Calculated properties

At the mBJ level, HfZrGeTiO8 [I-4, tetragonal] shows a calculated E_gap of 4.27 eV. According to PBE, beta-lead dioxide [P4_2/mnm, tetragonal] has a G_Hill of 42.83 GPa, an aggregate Young's modulus Y (VRH) of 114.0 GPa, a c11 of 121.8 GPa, a c12 of 93.61 GPa, a c13 of 98.66 GPa and a c33 of 233.8 GPa. According to PET-OMat-S (machine-learned potential), AuLi3Se2 [Cmme, orthorhombic] has a lowest zone-centre optic mode frequency (negative when imaginary) of -125.3 cm-1. At the PBEsol level, kyawthuite (bismuth antimonate) ((001) plane strained biaxially by -1%) (remark: without LO-TO splitting) shows a top zone-centre optical mode of 756 cm-1. Experimentally, unstrained BiSbO4 (C2/c) has a highest zone-centre phonon of 783 cm⁻¹ (powder, Raman). According to LAK, BaPbFeBiO6 [F-43m] (remark: doubtful) has a DOS near EF (about ±0.2 eV) of 0.134 states/eV per atom and a degree of spin polarisation around EF of 37.77 %. According to rVV10, SbNbS4 [P-6m2] has an E_form of -0.54 eV per atom. According to GLLB-SC, ordered GeS0.5Se0.25Te0.25 [Pm, monoclinic] (+2% (001) biaxial strain, out-of-plane dimension fixed) has a calculated direct gap Eg,dir of 1.430 eV. At the PBE0@PBE level, orthorhombic dicalcium silicide [Pnma, orthorhombic] shows a calculated direct gap Eg,dir of 1.272 eV. When it is measured, the band gap is 0.9 eV (298 K). At the MACE-MPA-0 (machine-learned potential) level, Sr2BiNbO6 [Pmm2, orthorhombic] (remark: without LO-TO splitting) shows a top zone-centre optical mode of 701 cm-1. At the PET-MAD-S 1.6 (machine-learned potential) level, ordered Ga0.6Al0.4N [I-4m2, tetragonal] (+1% uniaxial deformation along [100]) shows a cell volume per atom of 11.1 Å³/atom. At the PBEsol level, Ga4P3As [Amm2] (remark: doubtful: it includes the strain energy of another functional's geometry) shows an E_form of -0.37 eV per atom. At the rVV10 level, Si7C9 [Pmm2, orthorhombic] (external pressure of 1.5 GPa) shows a DOS near EF (about ±0.4 eV) of 0.071 states/eV per atom.